Computed values

Rb2LiGaF6 [R-3m] by HSE06 → calculated minimum direct band gap 8.89 eV, calculated Eg (with SOC) 8.89 eV
Rb2PbO2 [P-1] by HSE06 → calculated minimum direct band gap 2.70 eV
KNbO3 (potassium metaniobate) [R-3] by HSE06 → calculated minimum direct band gap 5.66 eV, calculated Eg (with SOC) 5.56 eV, crystallographic density Dx 3.93 g cm⁻³, decomposition energy ΔEd (compound minus competing phases) -56 meV atom⁻¹; vs measured: KNbO3 (Amm2): density = 4630 kg/m³, or 4.63 g/cm³ (single crystal)
wurtzite-kesterite CZGeS by HSE06 → calculated minimum direct band gap 2.05 eV, calculated Eg (with SOC) 2.05 eV; vs measured: Cu2ZnGeS4 (orthorhombic, Pmn21): band gap = 2.2 eV; Cu2ZnGeS4 (Pmn21): smallest direct gap = 2.38 eV (300 K, electrolyte electroreflectance)
SrI2 (strontium diiodide) [Pbca] by r²SCAN → calculated minimum direct band gap 4.56 eV
alpha-quartz-type GaAsO4 [P3121] by HSE06 → calculated minimum direct band gap 5.49 eV, calculated Eg (with SOC) 5.41 eV
normal spinel manganese gallium oxide by HSE06 → calculated minimum direct band gap 3.21 eV, crystallographic density Dx 5.71 g cm⁻³, decomposition energy ΔEd (compound minus competing phases) -42 meV atom⁻¹
HgZn3Te4 [Pmn2_1] by HSE06 → calculated minimum direct band gap 1.65 eV, calculated Eg (with SOC) 1.35 eV
defect spinel Zn2Ti3O8 by HSE06 → calculated minimum direct band gap 4.49 eV, crystallographic density Dx 4.53 g cm⁻³, decomposition energy ΔEd (compound minus competing phases) -13 meV atom⁻¹; vs measured: density = 4.52 g/cm³ (ordered spinel, X-ray density)
CdSnSbP [Cc] by r2SCAN+rVV10 → calculated minimum direct band gap 0.30 eV
Ge3TeSe2 [Cmc2_1] by HSE06 → calculated minimum direct band gap 0.35 eV, calculated Eg (with SOC) 0.00 eV
TlBi3O4Cl2 [P4/mmm] by HSEsol → calculated minimum direct band gap 2.46 eV, crystallographic density Dx 8.46 g cm⁻³, decomposition energy ΔEd (compound minus competing phases) 2 meV atom⁻¹
HgCd3Se4 [P-43m] by HSE06+D3 → calculated minimum direct band gap 1.12 eV, calculated Eg (with SOC) 0.99 eV, crystallographic density Dx 6.37 g cm⁻³, decomposition energy ΔEd (compound minus competing phases) 3 meV atom⁻¹
Ag2HgSnS4 [Pmn21] by HSE06+D3 → calculated minimum direct band gap 1.12 eV, calculated Eg (with SOC) 1.11 eV, crystallographic density Dx 5.79 g cm⁻³, decomposition energy ΔEd (compound minus competing phases) -8 meV atom⁻¹; vs measured: band gap = 1.32 eV (wurtzite-stannite); Ag2HgSnS4 (orthorhombic): density = 5.774 g/cm³ (calculated from lattice parameters, X-ray)
K2TeS3 [P21/c] by HSE06 → calculated minimum direct band gap 3.28 eV
HgCdTeSe [I2_12_12_1] by HSE06 → calculated minimum direct band gap 0.64 eV, calculated Eg (with SOC) 0.42 eV
AgMgGaTe3 [P-4] by HSEsol → calculated minimum direct band gap 1.46 eV, calculated Eg (with SOC) 1.25 eV, crystallographic density Dx 5.26 g cm⁻³, decomposition energy ΔEd (compound minus competing phases) 19 meV atom⁻¹
CaTi2SnO6 [Pmn2_1] by HSE06 → calculated minimum direct band gap 2.07 eV, calculated Eg (with SOC) 2.07 eV
KAg2AsO4 [I-42m] by HSE06 → calculated minimum direct band gap 2.78 eV
Pr2VSbO8 [I-4m2] by HSE06 (remark: 4f levels left out) → calculated minimum direct band gap 5.07 eV
LiScGeO4 [Pnma] by HSE06 → calculated minimum direct band gap 5.93 eV
CsSnSe3 [P-1] by HSE06 → calculated minimum direct band gap 2.13 eV, calculated Eg (with SOC) 1.88 eV
K3Cu3P2 [R-3m] by HSE06 → calculated minimum direct band gap 2.09 eV
Ba5Nb2O10 [Cmc21] by HSE06 → calculated minimum direct band gap 4.41 eV, calculated Eg (with SOC) 4.35 eV, crystallographic density Dx 5.86 g cm⁻³, decomposition energy ΔEd (compound minus competing phases) 24 meV atom⁻¹